compound & space group & case & method & remark & result & measured \\
\hline
Ca₃AsP₂ & P6̄2m, no. 189 & Si(As), 1 of 6 replaced & B3PW91 & doubtful & calculated largest gap near EF 0.477 eV; calculated HOMO-LUMO gap 0.477 eV; net spin magnetic moment per cell 1 μ_B & - \\
OsBiSe(010) surface & P2₁/c, no. 14 & slab thickness = 9.6 Å & HISS & - & calculated bandgap energy 0.00 eV & - \\
Ga₄AlAsSb₄(010) surface & Cm, no. 8 & slab thickness = 4.3 Å & PBEsol & - & calculated minimum direct energy gap 1.352 eV & - \\
gamma-TeO₂ & - & P(O) (next to 1 Te), 1 of 16 replaced & PBEsol & - & net spin magnetic moment per cell 1 μ_B; max. atomic spin moment ms 0.469 μ_B & - \\
GaAsO₄(110) surface & C222₁, no. 20 & slab thickness = 10.0 Å & r2SCAN & - & average nearest-neighbor distance 1.714 Å; vertical distance between the film's topmost and bottommost nuclei 7.167 Å & - \\
YAlO₃ perovskite & - & Hg(Al), 1 of 8 replaced & LDA & - & net spin magnetic moment per cell 1 μ_B; max. atomic spin moment ms 0.198 μ_B & - \\
Sc₄TiN₅(110) surface & I4/mmm, no. 139 & slab thickness = 6.6 Å & r2SCAN & - & E_vac − EF 2.47 eV & - \\
TiP2O6F2 & P-3m1 & - & rVV10 & - & softest optical mode frequency at q = 0 (negative if unstable) -56.27 cm^-1 & - \\
M-type LuTaO₄ & - & Cd(Ta), 25% Cd substitution & PBEsol & - & calculated largest gap near EF 3.627 eV; calculated HOMO-LUMO gap 0.000 eV & - \\
KNiAu₃C₆N₆ & P312, no. 149 & neutral V(C), vs. pure elements, 34 atoms/cell & HSE06 & doubtful: it includes the strain energy of another functional's geometry & ΔEf 3.10 eV & - \\
Sr₄Pd₃AuZn₄ & Pm, no. 6 & - & HSE06 & - & calculated bandgap energy 0.00 eV & - \\
Rb₂CdGe & Cmcm, no. 63 & Si(Ge), 1 of 8 replaced & PET-OMAD-S (machine-learned potential) & - & substitutional energy 0.46 eV & - \\
Cr₂CoGaO₆ & R3, no. 146 & - & N12 & - & max. atomic spin moment ms 2.683 μ_B & - \\
NbAg₃ & Fm3̄m, no. 225 & - & PET-OMAD-S (machine-learned potential) & - & V/N 16.8 Å^3/atom & - \\
YRh2Sn & P63/mmc & - & r2SCAN & - & formation enthalpy -0.79 eV per atom & - \\
La₂MoO₆ & P2₁/c, no. 14 & neutral V(La), 36-site supercell & r2SCAN0 & - & calculated largest gap near EF 3.989 eV; calculated HOMO-LUMO gap 3.989 eV; net spin magnetic moment per cell 3 μ_B; max. atomic spin moment ms 0.920 μ_B & undoped La2MoO6 (I-42m): band gap = 3.65 eV (powder, absorption edge from reflection spectrum) \\